We ran r2SCAN+SOC on γ''-NbNi3 (space group I4/mmm) (+0.5% uniaxial strain along [110]) and found that its electronic DOS in a window of about ±0.2 eV centered on the Fermi energy is 0.399 states/eV per atom, its ⟨v_F⟩ is 4.176 10⁵ m/s, its ΔE vs. the undeformed cell is 0.256 meV per atom and its uniaxial tensile stress (negative in compression) is 1.340 GPa.
In experiments on unstrained AlPO4 (berlinite, P3121), the refractive index is 1.524 (mean of ordinary and extraordinary indices, wavelength not clearly stated). We ran HSE06+BSE on cristobalite-type aluminum phosphate (space group I-4, tetragonal) (-1% biaxial strain in the (001) plane) and found that its lowest direct exciton binding energy is 1.539 eV and its refractive index n at 589 nm with electron-hole interaction is 1.552.
We ran r2SCAN+D3(BJ) on trigonal MoBr₆ (space group P-31m, trigonal) (at 4.5 GPa) (remark: without LO-TO splitting) and found that its highest Γ-point phonon frequency is 253 cm^-1.
When tetragonal ordered Li₂S₀.₅Se₀.₅ (space group P4/mmm, tetragonal) is calculated with PET-MAD-S 1.6 (machine-learned potential), the formation energy from the elements is -1.5 eV/atom.
We ran PET-OMAD-S (machine-learned potential) on tetragonal NiAuIn₄ (space group P4/mmm, tetragonal) and found that its mean atomic volume is 21 Å³ per atom.
We ran r2SCAN+SOC on rhombohedral ordered MgS₀.₅Te₀.₅ (space group R3m, rhombohedral) (+1.5% shear strain between [1-100] and [0001]) and found that its ΔE vs. the undeformed cell is 0.253 meV per atom and its τ is 0.195 GPa.
When orthorhombic ordered GaP₀.₂₅As₀.₂₅Sb₀.₅ (space group Pmm2, orthorhombic) is calculated with r²SCAN, the lattice constant a is 4.132 Å, the unit-cell edge length b is 8.266 Å, the lattice constant c is 5.856 Å, the mass density is 5.217 g/cm3 and the ⟨d_NN⟩ is 2.482 Å.
In experiments on unstrained Pt3Sn (Pm-3m), the volume is 16.00 Å³/atom (diffraction). When L12 Pt3Sn (space group Pm-3m) (+2% biaxial strain in the (001) plane) is calculated with r²SCAN, the mean atomic volume is 17 Å³ per atom.
We ran GGA-PBEsol on In4Al3As2P5 (space group R3m) and found that its lowest optical phonon frequency at Γ (imaginary shown as negative) is 30.46 cm^-1.
We ran vdW-DF-cx on Mg3Co2Cu (space group Cmmm) and found that its mean atomic volume is 14 Å³ per atom.
We ran GGA-PBEsol on orthorhombic FeAu₃ (space group Pmmn, orthorhombic) (on the lattice of TaAu3) (remark: without LO-TO splitting) and found that its highest Γ-point phonon frequency is 156 cm^-1.
In experiments on MgO2 (Pa-3), the optical gap is 4.41 eV (nanostructure, UV-Vis absorption). We ran DD-r2SCANH on cubic magnesium peroxide (+3% uniaxial strain along [001], other dimensions held) and found that its theoretical E_gap is 8.8 eV.